crystal  symmetry  case  theory  remark  result  experiment
Ag$_{2}$HgGeSe$_{2}$Te$_{2}$  Fmm2, #42  (1 1 0) slab, 6.1 Å film  PBEsol  doubtful: the cells may differ in a second way, such as a distortion that only some of them made, so their differences needn't come from the stated change  surface energy γ 0.37 J/m2  -
LaH2Cl  R-3m  sheet, 2 layers  r2SCAN+D3(BJ)  -  harmonic mean of the directional hole effective masses 0.346 m0  -
gamma-TaNO  -  Pb substituting for Ta (Pb$_\text{Ta}$) (next to 4 N and 2 O), 1 in 16  PET-OMat-S (machine-learned potential)  -  substitution energy E$_{sub}$ 7.43 eV  -
Al$_{7}$P$_{2}$As$_{5}$  I$\bar{4}$m2, #119  neutral vacancy on the Al sublattice (V$_\text{Al}$) (site 1 of 4), 70-atom cell, from the pure elements  HSE06  -  formation enthalpy 4.80 eV  -
MgCuAs  P63mc  (10-10) surface, 7.1 Å film  r²SCAN  -  surface energy γ 1.10 J/m2  -
Pt$_{5}$AgSi  P4/mmm, #123  -  HSE06  -  electronic density of states near the Fermi level (within about 0.4 eV) 0.543 states/eV per atom  -
MnFeB$_{3}$  Cmcm, #63  -  PBEsol  without LO-TO splitting  ω$_{max}$(Γ) 948 cm^-1  -
Sb$_{2}$STe$_{2}$  R$\bar{3}$m, #166  2D sheet, 2 layers  LDA  -  theoretical band gap 0.39 eV  -
Sr$_{2}$HgGe  Fm$\bar{3}$m, #225  (1 1 0) slab, 5.5 Å film  AM05  doubtful: it includes the strain energy of another functional's geometry  surface energy γ 0.73 J/m2  -
yttrium pentaphosphide  P2$_{1}$/m, #11  Sr substituting for Y (Sr$_\text{Y}$), 1 in 6  HSE06  -  substitution energy E$_{sub}$ 1.82 eV  -
Ti$_{3}$Fe$_{4}$Ga  P4/mmm, #123  -  r²SCAN  -  electronic density of states near the Fermi level (within about 0.2 eV) 0.422 states/eV per atom  -
SbVO$_{4}$  I4$_{1}$md, #109  neutral vacancy on the O sublattice (v$_\text{O}$) (next to 2 Sb and 1 V), 24-atom cell, from the pure elements  r2SCAN+D3(BJ)  -  formation enthalpy 3.99 eV  -
Hf$_{2}$Cu$_{3}$Ga  Fmmm, #69  neutral vacancy on the Hf sublattice (V$_\text{Hf}$) (next to 8 Cu, 4 Ga and 2 Hf), 36-atom cell  r²SCAN  -  average outward movement of the atoms coordinating the defect site -0.042 Å; displacement d$_{max}$ of the most displaced host atom 0.163 Å  -
Ca$_{2}$PdCuAl$_{4}$  Amm2, #38  (0 1 0) slab, 8.3 Å film  HISS  -  WF 3.88 eV  -
RhPtNiAl$_{3}$  P4mm, #99  neutral antisite Al on the Pt sublattice (Al$_\text{Pt}$), 24-atom cell  r²SCAN  -  displacement d$_{max}$ of the most displaced host atom 0.108 Å  -
HfZr$_{2}$  P6/mmm, #191  (10$\bar{1}$0) slab, 8.6 Å film  r2SCAN+SOC  -  electronic density of states near the Fermi level (within about 0.2 eV) 1.192 states/eV per atom  -
scheelite-type YVO4  I41/a  Cu substituting for V, 1 in 4  r²SCAN  -  theoretical widest gap in the density of states around E$_{F}$ 1.473 eV; theoretical E$_{LUMO}$ − E$_{HOMO}$ 0.147 eV  undoped YVO4 (I41/amd): optical gap = 4.0 eV (absorption edge, approximate)
SnSi6  C2/m  neutral Si vacancy (site 5 of 6), 42-atom cell  r²SCAN  -  theoretical E$_{LUMO}$ − E$_{HOMO}$ 0.000 eV  -
CsClF$_{6}$  R$\bar{3}$m, #166  (11$\bar{2}$0) slab, 14.3 Å film  PET-MAD-S 1.6 (machine-learned potential)  -  surface energy γ 0.14 J/m2  -
TaNbSi3C5  P3m1  -  HSE03  -  electronic density of states near the Fermi level (within about 0.4 eV) 0.266 states/eV per atom  -
Hf$_{3}$Au$_{5}$  P4/mmm, #123  -  HSE06  -  electronic density of states near the Fermi level (within about 0.2 eV) 0.356 states/eV per atom  -
PuRu$_{2}$Si$_{2}$  I4/mmm, #139  -  PBEsol  -  a-axis lattice constant 4.098 Å; cell length c 9.694 Å  -
VB$_{3}$  C2/m, #12  -  HSEsol  -  electronic density of states near the Fermi level (within about 0.4 eV) 0.138 states/eV per atom  -
o-silicon diphosphide  Pnma, #62  2D sheet, 1 layer  r2SCAN+D3(BJ)  -  average electron effective mass 0.26 m0  -
Ni$_{2}$AuSn  I4/mmm, #139  (1 0 1) slab, 4.4 Å film  HSE06  doubtful  WF 4.63 eV  -
TaNb2  I4/mmm  (001) surface, 4.9 Å film  HSE06  -  WF 3.53 eV  -
LuPt$_{2}$Si$_{2}$  P4/nmm, #129  Hf substituting for Lu (Hf$_\text{Lu}$), 1 in 8  r²SCAN  -  a-axis lattice constant 4.088 Å; cell length c 9.963 Å; mean distance between the dopant and its 16 nearest neighbours 3.157 Å; volumetric strain based on volume per atom -0.569 %  -
scandium disilicate  P2$_{1}$/c, #14  -  rigid-ion Morse (force field)  -  cell volume per atom 11.5 A^3/atom  Sc2Si2O7 (C2/m): volume = 11.47 Å³/atom (diffraction)
Sr$_{4}$HgPb$_{2}$  R$\bar{3}$m, #166  -  rev-vdW-DF2  doubtful: it includes the strain energy of another functional's geometry  formation energy per atom -0.57 eV per atom  -
Hg2SiGeO6  R-3  -  HSE06  -  density 9.878 g/cc; average nearest-neighbor distance ⟨d$_{NN}$⟩ 1.921 Å; a-axis lattice constant 5.198 Å; cell length c 12.89 Å; mean interatomic distance between germanium and its 6 nearest neighbouring atoms 1.931 Å; mean interatomic distance between silicon and its 6 nearest neighbouring atoms 1.830 Å  -
Hf$_{6}$ZrN$_{7}$  C2/m, #12  O substituting for N (O$_\text{N}$) (site 3 of 4), 1 in 21  PBEsol  -  substitution energy E$_{sub}$ -0.98 eV  -
Nb$_{2}$W$_{4}$Mo$_{3}$  P$\bar{3}$m1, #164  -  r²SCAN  -  a-axis lattice constant 4.512 Å; cell length c 8.295 Å  -